Simulation summary

EuPdPtAs$_{2}$ (P4/nmm) (+1.5% (001) biaxial strain) was studied in SevenNet-0 (machine-learned potential), where its volume equals 20.2 Å³ per atom.
Zr$_{3}$N$_{2}$O$_{3}$ (Cmcm) (-1.2% (001) biaxial strain) was studied in PBE, where its volume equals 14.3 Å³ per atom.
Within rVV10, W2SeTe3 (P3m1) (+1.2% biaxial strain in the (0001) plane) is found to have a calculated smallest direct gap of 0.664 eV.
Sn2Pt2S7Se (P3m1) (-0.75% biaxial strain in the (0001) plane) was studied in LDA, where its hole mass (harmonic mean over directions) equals 1.377 m_e.
Within MACE-MPA-0 (machine-learned potential), CdZnPbGeO6 (R3) is found to have a volume of 12.3 Å³ per atom.
Within PBE, LaLuAl2O6 (P-3m1) is found to have a volume of 12.5 Å³ per atom.
Within PET-MAD-S 1.6 (machine-learned potential), beta-quartz GeO$_{2}$ is found to have a volume of 16.4 Å³ per atom. Experiment gives GeO2 (P42/mnm) a volume of 9.26 Å³/atom (diffraction).
L11 NiCu was studied in PBE, where its mean Fermi velocity equals 3.534 10⁵ m/s.
Within PW91, MnMg$_{2}$In (Fm-3m) is found to have a net magnetic moment of 0.95 μB per atom.
An ultrathin sheet of FeTaSe$_{4}$ (uniaxial ε = +1.2% along the shortest lattice translation) was studied in PBEsol, where its work function equals 4.83 eV.
Within PBE, RuCo$_{3}$Si$_{4}$ (R3) (-0.75% (0001) biaxial strain) is found to have a lattice constant a of 6.334 Å, a lattice constant c of 7.918 Å, a density of 7.066 g/cm³, a mean distance to the nearest neighbour of 2.322 Å, a shortest distance from Ru to its first shell of neighbours of 2.381 Å and a longest distance from Ru to its first shell of neighbours of 2.804 Å.
Within SevenNet-0 (machine-learned potential), PbTi$_{2}$HfS$_{6}$ (P4/mmm) (remark: doubtful: it relaxed to a cell whose proportions differ from the given one's by over 8%; without LO-TO splitting) is found to have a highest zone-center phonon frequency of 437 cm⁻¹.